Hf4N5 (I4/m, No. 87) was studied in r²SCAN+rVV10, where its formation enthalpy equals -1.93 eV atom⁻¹. cubic lanthanum oxide fluoride (F-43m, No. 216) was studied in HSE, where its formation enthalpy equals -3.95 eV atom⁻¹. Experimentally, LaOF (R-3m) has a formation enthalpy of -1211 kJ/mol, or -4.184 eV/atom (powder, 298 K, oxide melt drop solution calorimetry). Pr2Cu5Al5 (Pmmm, No. 47) was studied in r²SCAN, where its formation enthalpy equals -0.36 eV atom⁻¹. Within r²SCAN+rVV10, yavapaiite-type BaZr(PO4)2 is found to have a formation enthalpy of -3.12 eV atom⁻¹. Within r²SCAN+rVV10, CrTi3S8 (R-3m, No. 166) is found to have a formation enthalpy of -1.30 eV atom⁻¹. Ta4Nb3 (R-3m) was studied in r²SCAN, where its formation enthalpy equals 0.00 eV atom⁻¹. WN (Fm-3m) (no spin) was studied in r²SCAN, where its formation enthalpy equals 0.30 eV atom⁻¹. Experimentally, WN (δ, WC-type, P-6m2) has a formation enthalpy of -24.5 kJ/mol, or -0.127 eV/atom (298 K). Rb2TiP2 (Ibam, No. 72) was studied in optB86b-vdW, where its formation enthalpy equals -0.70 eV atom⁻¹. WFe15P64 (P1, No. 1) was studied in r²SCANh, where its formation enthalpy equals -0.24 eV atom⁻¹. Within r²SCAN, Sc5C (C2/m, No. 12) is found to have a formation enthalpy of -0.24 eV atom⁻¹. Pb5Zr2Ti3O15 (PZT 40/60) (Pmm2, No. 25) was studied in r²SCAN+U, where its formation enthalpy equals -2.64 eV atom⁻¹. Pt3Cu4Zn (Immm, No. 71) was studied in r²SCAN, where its formation enthalpy equals -0.26 eV atom⁻¹. Bi14MoO24 (P1, No. 1) was studied in HSE, where its formation enthalpy equals -1.22 eV atom⁻¹. BaAgPb4 (Cmcm, No. 63) was studied in r²SCAN, where its formation enthalpy equals -0.29 eV atom⁻¹. Within r²SCAN, D03 Fe3Ge is found to have a formation enthalpy of -0.01 eV atom⁻¹. MgInAlTe4 (I-4, No. 82) was studied in r²SCAN+rVV10, where its formation enthalpy equals -0.65 eV atom⁻¹. Sc2AlN (C2/c, No. 15) was studied in r²SCAN, where its formation enthalpy equals -1.24 eV atom⁻¹. Nd3Ni2Sn7 (Cmmm, No. 65) was studied in r²SCAN, where its formation enthalpy equals -0.61 eV atom⁻¹. CaNiSi (P4/nmm, No. 129) was studied in r²SCAN, where its formation enthalpy equals -0.58 eV atom⁻¹. VO (vanadium(II) oxide) (Pmmn, No. 59) was studied in r²SCAN+U+rVV10, where its formation enthalpy equals -2.15 eV atom⁻¹. Measurements on VO (Fm-3m) find a formation enthalpy of -431.7 kJ/mol (298 K, Kubaschewski thermochemical tables). LaCo8Si5 (I4/mcm) was studied in r²SCAN, where its formation enthalpy equals -0.41 eV atom⁻¹. AgAuCd2 (Fm-3m) was studied in r²SCAN, where its formation enthalpy equals -0.16 eV atom⁻¹. Y4AgSe3 (Cmmm) was studied in r²SCAN+rVV10, where its formation enthalpy equals -1.59 eV atom⁻¹. Within r²SCAN, KBaVO4 (Pnma) is found to have a formation enthalpy of -2.89 eV atom⁻¹. Within r²SCAN, ScCuIn2 (I4/mmm, No. 139) is found to have a formation enthalpy of -0.38 eV atom⁻¹. In7AlAs8S32 (I-4, No. 82) was studied in HSEsol, where its formation enthalpy equals -0.31 eV atom⁻¹. PrCuGe (P-6m2, No. 187) was studied in r²SCAN, where its formation enthalpy equals -0.70 eV atom⁻¹. MgRuSn2 (Cmcm, No. 63) was studied in r²SCAN+rVV10, where its formation enthalpy equals -0.21 eV atom⁻¹. Within PBE0, Ca7ZnF16 (Fm-3m, No. 225) is found to have a formation enthalpy of -3.86 eV atom⁻¹. Lu2O2Se (lutetium oxyselenide) (P-3m1, No. 164) was studied in r²SCANh, where its formation enthalpy equals -3.39 eV atom⁻¹. YSc2Mg2 (Cmcm, No. 63) was studied in r²SCAN, where its formation enthalpy equals -0.03 eV atom⁻¹. Hf5Sn2 (C2/m, No. 12) was studied in r²SCAN, where its formation enthalpy equals -0.28 eV atom⁻¹.